Simulation summary

crystal  space group  case  functional  remark  result  observed
ScGaAl2N4  Pm  +1.5% biaxial strain in the (010) plane  r²SCAN  -  lowest ω_opt(Γ) (< 0 if imaginary) 150.5 cm-1; mean high-frequency relative permittivity 5.152; long-wavelength refractive index n∞ averaged over polarisation directions 2.270  -
Zn3S2Te  I-4m2, tetragonal  (001) plane strained biaxially by -1.5%  r²SCAN  -  lowest ω_opt(Γ) (< 0 if imaginary) 62.03 cm-1  -
BiNaO3  R3c, rhombohedral  -  PBEsol  -  lowest ω_opt(Γ) (< 0 if imaginary) 146.9 cm-1  -
ScTiBi2O6  Amm2, orthorhombic  -  MACE-MPA-0 (machine-learned potential)  doubtful: it relaxed to a cell whose proportions differ from the given one's by over 8%  lowest ω_opt(Γ) (< 0 if imaginary) -36.57 cm-1  -
2H-SiC  P63mc, hexagonal  (0001) plane strained biaxially by +0.5%  PBE  -  lowest ω_opt(Γ) (< 0 if imaginary) 257.3 cm-1; mean high-frequency relative permittivity 7.098  unstrained SiC (P63mc): electronic permittivity = 6.51 (in the basal plane, long-wavelength limit of Cauchy fit to measured indices)
InTlP2  R3m, rhombohedral  (11-20) plane strained biaxially by -2%  PBE  -  lowest ω_opt(Γ) (< 0 if imaginary) 40.32 cm-1  -
Ga4TeSe2S  P3m1, trigonal  -  PBE+D3(BJ)  -  lowest ω_opt(Γ) (< 0 if imaginary) 22.83 cm-1  -
sulvanite-type NbCu3S4  -  -  PBEsol  -  lowest ω_opt(Γ) (< 0 if imaginary) 90.10 cm-1  -
PbGeO4  Cmmm  -  SevenNet-0 (machine-learned potential)  -  lowest ω_opt(Γ) (< 0 if imaginary) 107.8 cm-1  -
tetragonal WSi2  -  under uniaxial strain of +2.4% in the [110] direction, other dimensions fixed  PET-OMAD-S (machine-learned potential)  -  lowest ω_opt(Γ) (< 0 if imaginary) 224.0 cm-1  -
Sb2Te3  R-3m, rhombohedral  -  LDA  -  lowest ω_opt(Γ) (< 0 if imaginary) 57.82 cm-1  -
GaLiTe2  R3m, rhombohedral  -  r²SCAN  -  lowest ω_opt(Γ) (< 0 if imaginary) 38.30 cm-1  -